Formula  Symmetry  Case  Theory  Remark  Result  observed
Ca2SnS4  Ama2  -  LAK  -  calculated maximum gap around the Fermi energy 3.439 eV; calculated E_LUMO − E_HOMO 3.439 eV  Ca2SnS4 (orthorhombic): band gap = 2.32 eV
InNbO4  No. 13  Re at the Nb position, 1 out of 4  PBEsol  -  calculated maximum gap around the Fermi energy 2.293 eV; calculated E_LUMO − E_HOMO 0.161 eV  -
Cd4HgS3Te2  No. 8  -  mBEEF  -  calculated maximum gap around the Fermi energy 0.626 eV; calculated E_LUMO − E_HOMO 0.626 eV  -
BaSrTl2I6  R3  neutral I vacancy (site 1 of 2), 30-atom cell  r²SCAN  -  calculated maximum gap around the Fermi energy 2.281 eV; calculated E_LUMO − E_HOMO 0.744 eV  -
Cd7HgS6Se2  No. 156  Sb at the Se position (next to 1 Cd and 3 Hg), 1 out of 6  HSE06  -  calculated maximum gap around the Fermi energy 0.503 eV; calculated E_LUMO − E_HOMO 0.000 eV  -
Ba3As2P  No. 189  neutral P on the As site, 36-atom supercell  HSE06  -  calculated maximum gap around the Fermi energy 1.008 eV; calculated E_LUMO − E_HOMO 1.008 eV  -
In3Ga5Se6S2  No. 156  neutral S on the Se site (site 1 of 6), 48-atom supercell  B1WC  -  calculated maximum gap around the Fermi energy 1.310 eV; calculated E_LUMO − E_HOMO 1.310 eV  -
beta-BiNbO4  -  Cu at the Bi position (7-fold site), 1 out of 4  r²SCAN  doubtful  calculated maximum gap around the Fermi energy 2.001 eV  BiNbO4 (P-1): optical gap = 3.36 eV (at an unstated temperature, by diffuse reflectance, on a polycrystal)
Rb2MgMnF6  No. 123  neutral Mn interstitial, 30-atom supercell  r²SCAN  not the ground state  calculated maximum gap around the Fermi energy 1.008 eV; calculated E_LUMO − E_HOMO 0.655 eV  -
Pb5SnS6  No. 12  -  DD-RSH-CAM  -  calculated maximum gap around the Fermi energy 0.453 eV; calculated E_LUMO − E_HOMO 0.453 eV  -
KNaTa2O6  No. 225  Cs at the K position, 1 out of 4  HSE12+SOC  -  calculated maximum gap around the Fermi energy 3.932 eV; calculated E_LUMO − E_HOMO 3.932 eV  -
TlCuPSe3  No. 14  In at the Tl position, 1 out of 8  BEEF-vdW  -  calculated maximum gap around the Fermi energy 1.642 eV; calculated E_LUMO − E_HOMO 1.642 eV  -
CsK2RhO2  No. 139  neutral K on the Cs site, 30-atom supercell  HSE06  -  calculated maximum gap around the Fermi energy 2.713 eV; calculated E_LUMO − E_HOMO 2.713 eV; net spin magnetic moment per cell 10 μ_B; max. atomic spin moment ms 1.249 μ_B  -
ZrTi2SiO8  Cmmm  -  EV93  -  calculated maximum gap around the Fermi energy 2.017 eV; calculated E_LUMO − E_HOMO 2.017 eV  -
wurtz-stannite Ag2CdGeS4  -  -  HSE06  -  calculated maximum gap around the Fermi energy 1.796 eV; calculated E_LUMO − E_HOMO 1.796 eV  Ag2CdGeS4 (orthorhombic, Pna2_1, Pna21): band gap = 2.32 eV
Mg4Zn3O7  No. 146  neutral O vacancy (site 2 of 3), 28-atom supercell  DSH  -  calculated maximum gap around the Fermi energy 4.643 eV; calculated E_LUMO − E_HOMO 4.643 eV  -
Na2ScCrSe4  P2/m  Cl substituting for Se (next to 1 Cr, 3 Na and 2 Sc), 1 in 16  DD-r2SCANH  doubtful  calculated maximum gap around the Fermi energy 1.023 eV  -
Hf4S3Se5  Pm  P substituting for Se (site 2 of 5), 1 in 10  HSE06+D3(BJ)  doubtful  calculated maximum gap around the Fermi energy 0.942 eV  -
LiLuS2  No. 166  P at the S position, 1 out of 14  r²SCAN  -  calculated maximum gap around the Fermi energy 1.393 eV; calculated E_LUMO − E_HOMO 0.296 eV  -
β-HgS  -  Na at the Hg position, 1 out of 16  HSE06  -  calculated maximum gap around the Fermi energy 0.627 eV; calculated E_LUMO − E_HOMO 0.000 eV  HgS (F-43m): optical gap = 0.54 eV (film, absorption edge from transmission and reflection)
LaOH  No. 216  N at the O position, 1 out of 8  HSE06  -  calculated maximum gap around the Fermi energy 3.054 eV; net spin magnetic moment per cell 1 μ_B; max. atomic spin moment ms 0.755 μ_B  -
HgTe  P3221  -  vdW-DF3-opt2  -  calculated maximum gap around the Fermi energy 0.347 eV; calculated E_LUMO − E_HOMO 0.347 eV  HgTe (zincblende, F-43m): band gap = 0.0 eV (298 K, zero-gap, direct)
InGaZnO4  No. 160  -  PBE0  -  calculated maximum gap around the Fermi energy 3.757 eV; calculated E_LUMO − E_HOMO 3.757 eV  InGaZnO4 (phase not stated): band gap = 3.4 eV
MgCdZn2O4  No. 65  neutral Mg on the Cd site, 32-atom supercell  HSE06  -  calculated maximum gap around the Fermi energy 2.673 eV; calculated E_LUMO − E_HOMO 2.673 eV  -
CdZn3S3Se  No. 28  neutral Zn vacancy (next to 2 S and 2 Se), 32-atom supercell  HSE06  doubtful: the run may have ended in a false, metastable or unconverged electronic or spin state  calculated maximum gap around the Fermi energy 2.478 eV; net spin magnetic moment per cell 0.250 μ_B; max. atomic spin moment ms 0.039 μ_B  -
antifluorite Mg2Ge  Fm-3m  Cl substituting for Ge, 1 in 16  HSE06  -  calculated maximum gap around the Fermi energy 0.419 eV; calculated E_LUMO − E_HOMO 0.000 eV  undoped Mg2Ge (cubic, Fm-3m): band gap = 0.55 eV
Mg4P6N12S  No. 217  -  HSE06  -  calculated maximum gap around the Fermi energy 6.293 eV; calculated E_LUMO − E_HOMO 6.293 eV  -
PbCdSn2Se4  No. 6  neutral Sn interstitial, 32-atom supercell  HSE06  doubtful: the cells may differ in a second way, such as a distortion that only some of them made, so their differences needn't come from the stated change  calculated maximum gap around the Fermi energy 0.339 eV; calculated E_LUMO − E_HOMO 0.339 eV  -
Bi2O2S  C2/c  Pb substituting for Bi, 1 in 16  HSE06  -  calculated maximum gap around the Fermi energy 1.452 eV; calculated E_LUMO − E_HOMO 0.398 eV; max. atomic spin moment ms 0.301 μ_B  -
InS  Pnnm  -  LDA  -  calculated maximum gap around the Fermi energy 1.284 eV; calculated E_LUMO − E_HOMO 1.284 eV  band gap = 2.07 eV (β, orthorhombic, indirect)
PbCo2F6  No. 162  neutral Pb interstitial, 27-atom supercell  HSE06  doubtful: the result may owe much to the strain of another method's geometry  calculated maximum gap around the Fermi energy 2.458 eV; calculated E_LUMO − E_HOMO 1.570 eV  -
KNaTiF6  No. 149  neutral Xe interstitial, 27-atom supercell  GW (G0W0 from r2SCAN)  -  calculated maximum gap around the Fermi energy 8.714 eV; calculated E_LUMO − E_HOMO 8.714 eV  -